CrMn3Ge4 (space group R3), -2.4% uniaxial strain along [0001]
functional: DFT (PBEsol)
magnetization M: 0.82 μB/atom

ordered Si₀.₅Ge₀.₅ (space group P6₃/mmc)
functional: DFT (PBE)
average DOS within approximately ±0.2 eV of the Fermi level: 0.368 states/eV per atom
average Fermi velocity: 11.31 10⁵ m/s
polycrystalline shear modulus in the Voigt-Reuss-Hill approximation: 25.38 GPa
Hill Young's modulus EH: 68.03 GPa
total energy with respect to the R3̄m structure: 326.7 meV atom⁻¹

Sr₅MgV₃O₁₂ (strontium magnesium vanadium oxide) (space group P31m)
functional: PBE+U
magnetization M: 0.14 μB/atom

wurtzite LiF (space group P63mc)
functional: PET-OMat-S (machine-learned potential)
V/N: 10.3 Å^3/atom
experiment: LiF (Fm-3m): volume = 8.17 Å³/atom (diffraction)

HfSnO₄ (hafnium tin oxide) (space group Cmmm), biaxially strained by +1.6% in the (100) plane, cell otherwise fixed
functional: GW (G0W0 from PBE)
calculated E_gap: 3.38 eV

Rb2S3 (space group Cmc21), on the lattice of Cs2S3
functional: PBE+D4
calculated smallest direct gap: 1.297 eV

LiCu3O2 (space group R-3m)
functional: DFT (PBE)
V/N: 13.2 Å^3/atom

BaK₃Se₂Br (space group P4/mmm)
functional: DFT (PBEsol)
remark: doubtful
direction-averaged hole mass mh (harmonic mean): 0.523 m₀

Au
functional: EAM (force field)
V/N: 17.0 Å^3/atom
experiment: volume = 16.96 Å³/atom (diffraction)

V (space group Im3̄m)
functional: DFT (PBE)
average DOS within approximately ±0.2 eV of the Fermi level: 1.789 states/eV per atom
average Fermi velocity: 3.883 10⁵ m/s
polycrystalline shear modulus in the Voigt-Reuss-Hill approximation: 41.34 GPa
Hill Young's modulus EH: 115.2 GPa
single-crystal elastic constant C11: 263.8 GPa
single-crystal elastic constant C12: 138.8 GPa
experiment: shear modulus = 46.9 GPa (293 K), Young's modulus = 127.6 GPa (isotropic), C11 = 229.51 GPa (cubic, single crystal, 200 K), C12 = 119.06 GPa (cubic, single crystal, 100 K)

HfTiSe2Te2, sheet, +1.5% uniaxial strain along a shortest lattice vector, other dimensions held
functional: DFT (PBE)
strain energy per atom: 0.994 meV atom⁻¹
uniaxial stress as force per unit width (positive for tension): 0.745 N/m

SrCuNiAs₂ (strontium copper nickel arsenide) (space group I4̄m2), +3% [100] uniaxial strain
functional: DFT (r2SCAN)
V/N: 18.3 Å^3/atom

Au₃Ag₂In₂Si₃ (gold silver indium silicide) (space group Pm)
functional: DFT (r2SCAN)
V/N: 19.2 Å^3/atom

LaB₆ (lanthanum boride) (space group Pm3̄m), at the lattice parameters of SrB₆
functional: DFT (PBEsol)
remark: without LO-TO splitting
highest-frequency Γ mode without LO–TO splitting: 1232 cm^-1
experiment: unstrained LaB6 (Pm-3m): highest zone-centre phonon = 1242 cm⁻¹ (A1g mode, Raman)

AlB2-type HfB₂ (space group P6/mmm), +3% [0001] uniaxial strain
functional: DFT (r2SCAN)
V/N: 10.1 Å^3/atom
experiment: unstrained HfB2 (P6/mmm): volume = 9.90 Å³/atom (diffraction)

WCrSe₄ (tungsten chromium selenide) (space group P6̄m2)
functional: DFT (r2SCAN)
calculated smallest direct gap: 0.489 eV

intermetallic HgZn₂Sn (space group F4̄3m)
functional: DFT (PBEsol)
average DOS within approximately ±0.2 eV of the Fermi level: 0.381 states/eV per atom
average Fermi velocity: 11.37 10⁵ m/s

rutile VO₂ (space group P4₂/mnm)
functional: RPBE
V/N: 10.2 Å^3/atom
experiment: volume = 9.77 Å³/atom (diffraction)

AlN (aluminum nitride), +1% biaxial strain parallel to (101̄0)
functional: DFT (PBE)
lowest optical phonon frequency at Γ (imaginary shown as negative): 234.0 cm^-1
one-third of the trace of the high-frequency dielectric tensor: 4.575
experiment: unstrained AlN (P63mc): electronic permittivity = 4.6

InScO₃ (indium scandium oxide) (space group C2/m), at p = 10 GPa
functional: DFT (PBEsol)
static k value: 16.5

ordered Zr₀.₅Ti₀.₅Si₀.₅Ge₀.₅ (space group Pmmm)
functional: PET-OMat-S (machine-learned potential)
lowest optical phonon frequency at Γ (imaginary shown as negative): -32.85 cm^-1

ordered In₀.₄Ga₀.₄Al₀.₂As (space group Cm), +1.5% [001] uniaxial strain
functional: HSE06@PBE
calculated smallest direct gap: 0.808 eV

CoNiF₄ (cobalt nickel fluoride) (space group Cmmm), +1.2% biaxial strain parallel to (001)
functional: mBJ
magnetization M: 0.17 μB/atom

Ti₂ZrMoSi₄ (titanium zirconium molybdenum silicide) (space group Pm), [001] axis strained by -3%, remaining dimensions unchanged
functional: PW91
average DOS within approximately ±0.2 eV of the Fermi level: 0.557 states/eV per atom

AlPO₄ (space group I4̄), -1.2% [110] uniaxial strain
functional: DFT (PBEsol)
direction-averaged hole mass mh (harmonic mean): 4.259 m₀
strain energy per atom: 0.458 meV atom⁻¹
applied uniaxial stress (σ > 0 for tension): -0.436 GPa

Ba₂FeTaO₆ (barium iron tantalum oxide) (space group P4/mmm)
functional: HSEsol
remark: not the ground state
magnetization M: 0.50 μB/atom

intermetallic MnCoPtNi (space group Pmm2), -0.5% biaxial strain parallel to (100)
functional: DFT (PBEsol)
a-axis length: 2.650 Å
unit-cell parameter b: 3.562 Å
c-axis length: 5.160 Å
theoretical density: 12.53 g cm⁻³
mean nearest-neighbour (NN) spacing: 2.464 Å
smallest first-neighbour distance of nickel: 2.508 Å

InAlSe₃ (indium aluminum selenide) (space group R32)
functional: SevenNet-l3i5 (machine-learned potential)
E_f: -0.59 eV atom⁻¹

FeNbSe₄ (iron niobium selenide) (space group Cm), -0.5% biaxial strain parallel to (100)
functional: PBE+rVV10L
remark: doubtful: it includes the strain energy of another functional's geometry
strain energy per atom: 2.683 meV atom⁻¹

ordered NaMnP₀.₅As₀.₅ (space group P4mm), AFM stacking of FM (100) layers
functional: revPBE
maximum atom-resolved spin moment: 3.122 μB

FePSe₃ (space group R3̄), at p = 6 GPa
functional: PBE+D3(BJ)
remark: doubtful
calculated E_gap: 0.00 eV
experiment: FePSe3 (rhombohedral, R-3) at ambient pressure: optical gap = 1.3 eV

HgCd₂S₂Se (space group Imm2)
functional: rSCAN
remark: doubtful: it includes the strain energy of another functional's geometry
E_f: -0.62 eV atom⁻¹